First-principles data

- La<sub>4</sub>Se<sub>5</sub>Y in I4/m: SevenNet-l3i5 (machine-learned potential) c<sub>44</sub> 11.23 GPa, Poisson's ratio ν<sub>H</sub> in the Hill approximation 0.331, longitudinal wave velocity of the polycrystalline aggregate 4.222 km s⁻¹, transverse sound velocity v<sub>t</sub> of the polycrystalline aggregate 2.123 km s⁻¹, Debye temperature from elastic wave velocities 234.5 K
- Hf<sub>4</sub>RhZn in P4/mmm: r2SCAN density of states N(E) averaged over approximately E<sub>F</sub> ± 0.4 eV 0.599 states/eV per atom
- Ba2UCoO6 in Fm-3m: PBEsol unit cell dimension a 8.269 Å; vs experiment: a = 8.374 Å (experimental value quoted from Galasso)
- CdZn2S3 in R3m, (11-20) surface, 3.9 Å film: r2SCAN+D4 electron affinity 3.32 eV
- YTaGe in P4/nmm: HSEsol+SOC calculated VBM–CBM gap 0.00 eV
- zirconium diboride in P-3m1, scandium incorporated on the zirconium sublattice (ScZr), 1 in every 18 substituted: r2SCAN unit cell dimension a 3.166 Å, c lattice constant 3.548 Å, mean dopant–neighbour distance over the 12 closest atoms 2.535 Å, change in average atomic volume -0.163 %
- In2Al3GaTe5Se in Cm: HSE06+D3 ρ<sub>calc</sub> 4.718 g/cm³, average nearest-neighbor distance 2.610 Å, unit cell dimension a 18.11 Å, lattice parameter b 4.106 Å, c lattice constant 10.76 Å, conventional unit-cell parameter β 105.2 deg
- Cr<sub>3</sub>Mn<sub>2</sub>V<sub>3</sub> in Pmmm: WC density of states N(E) averaged over approximately E<sub>F</sub> ± 0.4 eV 0.631 states/eV per atom
- In4GaAl3N8 in P3m1, Sn substituting for Al (site 3 of 3), 1 in 9: optB88-vdW calculated max. energy gap near E<sub>F</sub> 0.265 eV, calculated electronic gap between occupied and empty levels 0.000 eV
- InScSe<sub>2</sub> (11-20) surface in R3m, 7.6 Å thick: r2SCAN+SOC (remark: doubtful: it includes the strain energy of another functional's geometry) specific surface energy 0.47 J m⁻²
- GeSi<sub>2</sub>Sn (100) surface in Ama2, hydrogen-terminated film, 10.0 Å thick: r2SCAN slab thickness between the outermost non-H nuclei 8.880 Å, minimum interatomic distance excluding H atoms 2.386 Å
- CaPd2NiGa4 in R-3m: r2SCAN unit cell dimension a 4.192 Å, c lattice constant 26.83 Å
- PtSe<sub>4</sub>Zr in C2/m, freestanding sheet, 2 monolayers: HSEsol ionization energy 5.75 eV
- cubic rubidium hexafluorotitanate, sulfur incorporated on the fluorine sublattice (SF), 1 in every 24 substituted: PBEsol total spin moment per cell 1 Bohr magnetons
- ClF<sub>3</sub>PdRb<sub>2</sub> (110) surface in Amm2, 7.1 Å thick: PBEsol specific surface energy 0.21 J m⁻²
- Co<sub>2</sub>CuTe<sub>4</sub> in I4<sub>1</sub>/amd, neutral copper self-interstitial (Cu<sub>i</sub>), relative to the pure elements, supercell of 28 atoms: r2SCAN+rVV10 formation enthalpy 0.87 eV
- B<sub>2</sub>Ni<sub>3</sub>Pd in Fmm2, neutral palladium antisite on the nickel site (PdNi) (site 2 of 2), 36-atom supercell: r2SCAN+rVV10 density of states N(E) averaged over approximately E<sub>F</sub> ± 0.4 eV 0.542 states/eV per atom
- InGa3AlSb5 in Cm, (010) surface, 6.6 Å film: r2SCAN ionization energy 4.90 eV
- SnTe<sub>4</sub>Y<sub>4</sub> in C2/m: PET-OMat-S (machine-learned potential) B<sub>0</sub> 35 GPa
- Au3TaSe2S2 in Cmm2: rSCAN (remark: doubtful: it includes the strain energy of another functional's geometry) E<sub>f</sub> -0.39 eV atom⁻¹
- zinc hexafluorostannate (10-10) surface in R-3, 7.6 Å thick: PET-MAD-S 1.6+D3(BJ) (machine-learned potential) specific surface energy 0.94 J m⁻²
- AuCu<sub>5</sub>Sn<sub>6</sub> (11-20) surface in P-31m, 10.8 Å thick: r2SCAN density of states N(E) averaged over approximately E<sub>F</sub> ± 0.2 eV 0.387 states/eV per atom
- SrMg4 in I4/m, (110) surface, 5.1 Å film: rev-vdW-DF2 density of states N(E) averaged over approximately E<sub>F</sub> ± 0.2 eV 0.646 states/eV per atom
- FeHf<sub>2</sub>Ta in Fmmm: PBEsol (remark: doubtful: it relaxed to a cell whose proportions differ from the given one's by over 8%) V/N 17.2 Å³ per atom
- HfPt<sub>2</sub>S<sub>3</sub>Se<sub>3</sub> in Cm: r2SCAN+rVV10 directionally averaged hole effective mass (harmonic mean) 0.353 m_e
- Ge<sub>4</sub>Ir in P3<sub>1</sub>21, platinum incorporated on the germanium sublattice (PtGe) (site 2 of 3), 1 in every 24 substituted: GAM (remark: doubtful: it includes the strain energy of another functional's geometry) substitution energy 0.38 eV
- SSnTe in I4<sub>1</sub>md: PBEsol (remark: doubtful: this method may have relaxed the cell to another structure than the given one) density of states N(E) averaged over approximately E<sub>F</sub> ± 0.4 eV 0.371 states/eV per atom
- Cd<sub>3</sub>Hg<sub>4</sub>Te<sub>8</sub>Zn in Pm, neutral tellurium antisite on the mercury site (TeHg) (site 2 of 4), relative to the pure elements, supercell of 32 atoms: PET-OMAD-S (machine-learned potential) formation enthalpy 1.55 eV
- Ag<sub>2</sub>Au<sub>6</sub>In in C2/m: LDA (remark: doubtful: it includes the strain energy of another functional's geometry) E<sub>f</sub> -0.06 eV atom⁻¹
- Cu3AsSe4 in I-42m, Rh substituting for Cu (site 1 of 2), 1 in 12: TM density of states N(E) averaged over approximately E<sub>F</sub> ± 0.4 eV 0.403 states/eV per atom
- Hf6Sb2As, (10-10) film, about 13 Å thick (on the ordered crystal's own axes): r2SCAN density of states N(E) averaged over approximately E<sub>F</sub> ± 0.2 eV 0.611 states/eV per atom
- Ag<sub>3</sub>Ca<sub>2</sub>O<sub>6</sub>Ru in C2/m, zinc incorporated on the silver sublattice (ZnAg) (3-fold site), 1 in every 9 substituted: r2SCAN (remark: not the ground state) substitution energy -1.25 eV